Within HSE06, a rhenium substitutional on tin in α-tin monosulfide (space group Pnma) (1-in-16 replacement) (remark: doubtful) is found to have a largest spin moment on one atom of 0.699 μB. Mn$_2$HfWO$_8$ (010) (space group Cmmm) (t$_{film}$ = 10.5 Å) was studied in HSE06 (remark: not the ground state), where its largest spin moment on one atom equals 3.531 μB. Within HSE06, gadolinium chromate(V) zircon (110) (t$_{film}$ = 10.1 Å) is found to have a largest spin moment on one atom of 6.947 μB. Within r2SCAN+D3(BJ)-ATM, Cd$_{12}$Hg$_4$PS$_{15}$ (space group Imm2) (remark: doubtful) is found to have a largest spin moment on one atom of 0.130 μB. Within r2SCAN, a phosphorus substitutional on sulfur (next to 2 Co, 1 Cr and 1 Mg) in MgCoCrS$_4$ (space group Imma) (1-in-16 replacement) is found to have a largest spin moment on one atom of 2.857 μB. VAlF$_5$ (space group Immm) was studied in PBEsol+U, where its largest spin moment on one atom equals 2.807 μB. Mg8Al4Ta4SeN15 (space group P1) was studied in rMS-RPBEl, where its largest spin moment on one atom equals 0.464 μB. A sheet of Ca2MnI6 (space group P-31m) (2 layers) was studied in LDA, where its largest spin moment on one atom equals 4.290 μB. vanadium monoselenide (space group Cmcm) was studied in r2SCAN, where its largest spin moment on one atom equals 2.481 μB. Within mBEEF, CrHfCN (space group Cm) is found to have a largest spin moment on one atom of 2.654 μB. Within optPBE-vdW, LaMnO3 (space group Pnma) is found to have a largest spin moment on one atom of 3.613 μB. In the lab, it shows an ordered moment of 3.7 μB (orthorhombic, for Mn, 4.2 K). A neutral vacant carbon site (site 1 of 4) in SnSi$_5$C$_6$ (space group Pmm2) (72-atom supercell) was studied in LDA, where its largest spin moment on one atom equals 0.000 μB. A neutral Bi vacancy (site 1 of 2) in CsRbMg2Bi2 (space group P4mm) (24-atom cell) was studied in r2SCAN+D3(BJ)-ATM, where its largest spin moment on one atom equals 0.073 μB. Ba$_3$IrO$_6$ (space group C2/m) was studied in HSE06, where its largest spin moment on one atom equals 1.726 μB. A rhenium substitutional on gallium in IGZO (space group R3m) (1-in-4 replacement) was studied in HLE16 (remark: doubtful: differences from other cells or methods may come from unequal k-meshes, smearings or other settings), where its largest spin moment on one atom equals 3.129 μB. A (110)-oriented film of Zr$_4$N (about 11 Å thick, with titanium in place of the outermost zirconium) was studied in HSEsol, where its largest spin moment on one atom equals 0.942 μB. A rubidium substitutional on strontium in double perovskite Sr$_2$CoNbO$_6$ (space group Fm$\bar{3}$m) (1-in-8 replacement) was studied in r2SCAN+rVV10, where its largest spin moment on one atom equals 3.129 μB. Within HSE06, a (110)-oriented film of Cs$_2$NaTiCl$_6$ (about 11 Å thick, with fluorine in place of the outermost chlorine) is found to have a largest spin moment on one atom of 0.877 μB. Within AM05, cubic double perovskite strontium nickel molybdate is found to have a largest spin moment on one atom of 1.559 μB. As measured, Sr2NiMoO6 (I4/m) has an ordered moment of 1.92 μB (for Ni, 2 K, neutron powder diffraction). Within HISS, plutonium oxyfluoride (space group P4/nmm) is found to have a largest spin moment on one atom of 4.381 μB. Within r2SCAN, Sr$_3$NiPtO$_6$ (space group R$\bar{3}$c) is found to have a largest spin moment on one atom of 1.655 μB. Within PBEsol, TlMnAsI$_6$ (11$\bar{2}$0) (space group P312) (t$_{film}$ = 7.3 Å) is found to have a largest spin moment on one atom of 4.299 μB. Within LDA, ilmenite-type sodium manganese trichloride (0001) (t$_{film}$ = 12.3 Å) is found to have a largest spin moment on one atom of 4.602 μB. Within PBEsol, InCrO$_3$ (10$\bar{1}$1) (space group R$\bar{3}$) (t$_{film}$ = 8.6 Å) is found to have a largest spin moment on one atom of 2.186 μB. copper(II) hexafluorozirconate (100) (space group C2/m) (t$_{film}$ = 8.6 Å) was studied in PBEsol+U, where its largest spin moment on one atom equals 0.808 μB. murdochite-type Mg$_6$MnO$_8$ was studied in mBJ, where its largest spin moment on one atom equals 2.606 μB. A neutral N interstitial in KH2N (space group P21212) (32-atom cell) was studied in HSE06 (remark: doubtful: the result may have an error that comes from the set-up or the analysis), where its largest spin moment on one atom equals 0.170 μB. Within r2SCAN, a neutral vacant bismuth site (site 1 of 2) in Ca$_8$AuBi$_5$ (space group I$\bar{4}$) (28-atom supercell) is found to have a largest spin moment on one atom of 0.107 μB. Within HSE06, HCoOCl (11$\bar{2}$0) (space group P6$_3$mc) (t$_{film}$ = 4.9 Å) is found to have a largest spin moment on one atom of 2.606 μB. A sheet of Mn2CoO6 (space group P-31m) (1 layer) was studied in HSE06+D3(BJ), where its largest spin moment on one atom equals 3.025 μB. Within r2SCAN+D3(BJ), a molybdenum substitutional on indium in hexagonal yttrium indium oxide (space group P6$_3$cm) (1-in-6 replacement) (remark: doubtful: the result may have an error that comes from the set-up or the analysis) is found to have a largest spin moment on one atom of 0.552 μB. Within HISS, Ni substituting for In in a sheet of InGaTe2 (1 in 9) is found to have a largest spin moment on one atom of 1.428 μB.